- CsPH2 in Amm2: r²SCAN ε$_{elec}$ from r2SCAN 3.52
- ilmenite-type ZnTiO$_{3}$ in R$\bar{3}$, No. 148: r²SCAN ε$_{elec}$ from r2SCAN 5.32
- RbCaAlF$_{6}$ in F$\bar{4}$3m, No. 216: r²SCAN ε$_{elec}$ from r2SCAN 1.98
- Tl$_{3}$AlF$_{6}$ in Fm$\bar{3}$m, No. 225: r²SCAN ε$_{elec}$ from r2SCAN 3.10
- K2Se3 in P21212: r²SCAN ε$_{elec}$ from r2SCAN 4.78
- M'-LuTaO$_{4}$: r²SCAN ε$_{elec}$ from r2SCAN 4.40; vs measured: electronic permittivity 4.18 (M'-type fergusonite, P2/a, ceramic, 300 K, infrared reflectivity fit)
- HgBrCl in Cmc2$_{1}$, No. 36: r²SCAN ε$_{elec}$ from r2SCAN 3.78
- B$_{2}$O$_{3}$ in P3$_{2}$, No. 145: r²SCAN ε$_{elec}$ from r2SCAN 2.92
- AlP$_{2}$O$_{5}$N in Fmm2, No. 42: r²SCAN ε$_{elec}$ from r2SCAN 2.04
- Cs$_{2}$AgBiBr$_{6}$ double perovskite: r²SCAN ε$_{elec}$ from r2SCAN 4.60
- Sr$_{2}$ZnWO$_{6}$ in C2/m, No. 12: r²SCAN ε$_{elec}$ from r2SCAN 4.38
- Sn$_{5}$O$_{6}$ in P2$_{1}$/c, No. 14: r²SCAN ε$_{elec}$ from r2SCAN 6.03
- AlSCl in Pca21: r²SCAN ε$_{elec}$ from r2SCAN 3.46
- RbLu(O2)2 in I-42d: r²SCAN ε$_{elec}$ from r2SCAN 2.80
- PdCl$_{3}$ in C2/c, No. 15: r²SCAN ε$_{elec}$ from r2SCAN 13.22
- InAlO$_{3}$ in P6$_{3}$/mmc, No. 194: r²SCAN ε$_{elec}$ from r2SCAN 3.63
- β-GaSe: r²SCAN ε$_{elec}$ from r2SCAN 6.79; vs measured: electronic permittivity 5.76 (hexagonal, along c)
- MgP$_{2}$O$_{6}$ in C2/c, No. 15: r²SCAN ε$_{elec}$ from r2SCAN 2.49
- AgBS$_{3}$ in Cc, No. 9: r²SCAN ε$_{elec}$ from r2SCAN 6.35
- Al$_{3}$SbSe$_{4}$ in P2$_{1}$/m, No. 11: r²SCAN ε$_{elec}$ from r2SCAN 6.33
- Lu$_{2}$MoO$_{4}$(SeO$_{3}$)$_{2}$ in P$\bar{1}$, No. 2: r²SCAN ε$_{elec}$ from r2SCAN 4.00
- Cs$_{2}$Ag$_{2}$ZnP$_{2}$ in C2/m, No. 12: r²SCAN ε$_{elec}$ from r2SCAN 4.46
- CsAu$_{3}$S$_{2}$ in Cmcm, No. 63: r²SCAN ε$_{elec}$ from r2SCAN 5.17
- Tl$_{2}$ZnSiSe$_{4}$ in I$\bar{4}$2m, No. 121: r²SCAN ε$_{elec}$ from r2SCAN 8.22